Crystal	Space group	Case	Theory	Remark	Volume per atom [Å3/atom]	experiment
magnesium metasilicate ilmenite	-	(11-20) plane strained biaxially by +1.5%	DFT (PBEsol)	-	9.0	unstrained MgSiO3 (R-3): volume = 8.75 Å³/atom (diffraction)
orthorhombic La4AsPTe2	Pmm2	(001) plane strained biaxially by -3%	r2SCAN meta-GGA	-	30.4	-
A15 Cr3Ru	-	-	r2SCAN meta-GGA	-	12.1	-
monoclinic HfPd2Se6	C2/m	(010) plane strained biaxially by -2%	rVV10	-	23.2	-
monoclinic SrMg2Ti2O7	Cm	-	rigid-ion Morse (force field)	doubtful	11.2	-
UAuSb2	P4/nmm	+3% biaxial strain in the (001) plane	SevenNet-0 (machine-learned potential)	-	24.4	-
Y3ScGa2Se6	Cm	-0.8% biaxial strain in the (100) plane	r2SCAN meta-GGA	-	24.0	-
cubic wolfram (W)	Fd-3m	(001) plane strained biaxially by +2.25%	EAM (force field)	-	17.3	unstrained W (Im-3m): volume = 15.85 Å³/atom (298 K, diffraction)